Compound; System; Theory; Volume [Å³ per atom]; measured
body-centered cubic vanadium; +0.75% biaxial strain in the (110) plane; MEAM (force field); 14; unstrained V (Im-3m): volume 13.82 Å³/atom (diffraction)